Calculated properties

## lead chloride (PbCl₂), 2D sheet
r2SCAN meta-GGA results
conduction band minimum below the vacuum level: 4.10 eV

## PrRu₃B₂ (space group P6/mmm)
SevenNet-0 (machine-learned potential) results
atomic volume: 13.7 Å³/atom
experiment: volume = 13.38 Å³/atom (diffraction)

## Cd2SSe (space group P4/mmm), -0.8% uniaxial strain along [001]
DFT (PBEsol) results
length of lattice vector a: 3.913 Å
c-axis lattice parameter: 5.489 Å
density: 6.636 g/cm^3
avg. NN distance r_NN: 2.744 Å
minimum first-shell coordination distance d_min of Se: 2.744 Å
largest Se–ligand distance in the first coordination shell: 2.767 Å

## Rb₂CdF₂Cl₂ (space group P4/mmm)
PET-MAD-S 1.6+D3(BJ) (machine-learned potential) results
wavenumber of the lowest-lying optical phonon at the Brillouin zone centre (negative if imaginary): 52.23 cm⁻¹

## Na9Ga4 (space group Cmcm), at 2 GPa
r2SCAN meta-GGA results
atomic volume: 23.5 Å³/atom

## Ir2PdNiSi4 (space group Pm)
DFT (PBE) results
atomic volume: 14.3 Å³/atom

## ordered Sn₀.₅Si₀.₅O₂ (space group R3̄m)
DFT (PBEsol) results
electron effective mass: 0.56 m₀

## aluminum niobate (AlNbO₄) (space group Pbcn), biaxially strained by -2.4% in the (001) plane
r2SCAN meta-GGA results
wavenumber of the lowest-lying optical phonon at the Brillouin zone centre (negative if imaginary): 94.78 cm⁻¹
direction-averaged optical dielectric constant: 5.017
zero-frequency electronic refractive index (directional average): 2.240

## MgZnHg6SeSTe6 (space group R3m), -1.5% biaxial strain in the (0001) plane
DFT (PBEsol) results
length of lattice vector a: 8.787 Å
c-axis lattice parameter: 22.18 Å
density: 7.290 g/cm^3
avg. NN distance r_NN: 2.623 Å
minimum first-shell coordination distance d_min of S: 2.336 Å
largest S–ligand distance in the first coordination shell: 2.630 Å

## Cs2PbSnI6 (space group P4/m), -3% biaxial strain in the (001) plane
mBJ results
computed direct band gap: 0.985 eV
experiment: Cs2PbSnI6 (alloy, Pnma): band gap = 1.35 eV (film, optical absorption onset)

## silver chromite (AgCrO₂) (space group C2/m)
optB86b-vdW results
magnetization M: 0.00 μB/atom

## Ta₃CN₂ (space group Amm2), biaxially strained by +0.5% in the (010) plane
PET-OMAD-S (machine-learned potential) results
strain energy per atom: 0.956 meV per atom
avg. in-plane stress (+ = tension): 2.704 GPa